HSE06 run on Ag6Al5 in Cm finished: density of states within about 0.4 eV of the Fermi level = 0.276 states/eV per atom
vdW-DF-cx run on HfAu₅Ag₂ in Fmmm finished: density of states within about 0.4 eV of the Fermi level = 0.339 states/eV per atom
HSE06 run on LaY₂Pd₉ in P4/mmm finished: density of states within about 0.4 eV of the Fermi level = 0.233 states/eV per atom
MS-PBEl run on Sc₂IrInO₈ in Cmmm finished: density of states within about 0.4 eV of the Fermi level = 0.424 states/eV per atom
PBEsol run on Zr4C2SiSn in P-6m2 finished: density of states within about 0.4 eV of the Fermi level = 0.355 states/eV per atom
r²SCAN run on Pd₄Zn₂GaSn in P4/mmm, neutral antisite Ga on the Zn sublattice (14-fold site), 32-atom cell (remark: doubtful: the average over energy may be far from the value at the Fermi level itself, and can even change the other way) finished: density of states within about 0.4 eV of the Fermi level = 0.357 states/eV per atom
r2SCAN+rVV10 run on Mg9AgIn2 in P4/mmm, neutral Ag-on-In antisite, 48-atom cell finished: density of states within about 0.4 eV of the Fermi level = 0.383 states/eV per atom
HSE06 run on AuAg₅In₂ in Pbam finished: density of states within about 0.4 eV of the Fermi level = 0.246 states/eV per atom
HSE06 run on MoNi7 in P-6m2, neutral Mo-on-Ni antisite (site 3 of 3), 24-atom cell finished: density of states within about 0.4 eV of the Fermi level = 0.675 states/eV per atom
r2SCAN+D3(BJ) run on TaSnS₂Se₂ in P-3m1, substitutional Sb on the S site, 1 in 8 finished: density of states within about 0.4 eV of the Fermi level = 0.357 states/eV per atom
r2SCAN+rVV10 run on Sr₂FeNiO₆ in Fm-3m, neutral O vacancy, 40-atom cell (remark: doubtful) finished: density of states within about 0.4 eV of the Fermi level = 0.288 states/eV per atom, spin polarisation near the Fermi level = -9.32 %, net spin moment of the cell = 18.18 μB
BEEF-vdW run on WV2O6 in P42/mnm finished: density of states within about 0.4 eV of the Fermi level = 0.494 states/eV per atom, spin polarisation near the Fermi level = 65.15 %, largest spin moment on one atom = 1.613 μB; vs experiment: ordered moment = 0.9 μB (for V, neutron powder diffraction)